First-principles data

PBE gives C6Fe20In3 (space group No. 225) a formation energy of 0.11 eV per atom.
PBEsol predicts that InGa2Al3As6 (space group Pm) (remark: without LO-TO splitting) has a highest zone-center phonon frequency of 363 cm⁻¹.
PBE+D3(BJ) predicts that ordered Ba0.25Ca0.75O (space group No. 12) (-0.75% equibiaxial strain in (010)) has a theoretical smallest direct gap of 3.055 eV.
MACE-MPA-0 (machine-learned potential) gives ordered AlP0.5As0.5 (space group No. 156) (under +1.2% shear between [1-100] and [0001]) an energy relative to the unstrained cell of 0.303 meV/atom and a shear stress of 0.365 GPa.
PET-OMAD-S (machine-learned potential) predicts that Na2O2Pt (space group No. 71) (remark: without LO-TO splitting) has a highest zone-center phonon frequency of 540 cm⁻¹.
MACE-MPA-0 (machine-learned potential) gives zirconia (space group No. 60) (under +4.5% shear between [100] and [001]) an energy relative to the unstrained cell of 8.323 meV/atom and a shear stress of 4.455 GPa.
SevenNet-l3i5+D3(BJ) (machine-learned potential) gives AlLa2ScSe6 (space group No. 123) (remark: without LO-TO splitting) a highest zone-center phonon frequency of 414 cm⁻¹.
GLLB-SC gives palladium(II) bromide (space group No. 15) (under +3.6% shear between [001] and [010]) a theoretical band gap of 1.29 eV.
PET-OMAD-S (machine-learned potential) predicts that Al3As2P (space group No. 156) has a formation energy of -0.47 eV per atom.
MACE-MPA-0 (machine-learned potential) gives BaO6PbZr2 (space group No. 123) a shear modulus (Hill average) of 76.91 GPa, a Young's modulus (Hill average) of 198.2 GPa, an elastic constant C11 of 288.7 GPa, an elastic constant C12 of 94.44 GPa, an elastic constant C13 of 88.30 GPa and an elastic constant C33 of 285.9 GPa.
r2SCAN predicts that CsCl-type YZn has a formation energy of -0.41 eV per atom. In the lab, YZn (Pm-3m) shows a formation enthalpy of -89.7 kJ/mol (give or take 0.023, extrapolated from higher temperatures, at 298 K, from the vapour pressure of zinc).
LDA gives FeNiB (space group Ima2) a net magnetic moment of 0.76 μB per atom.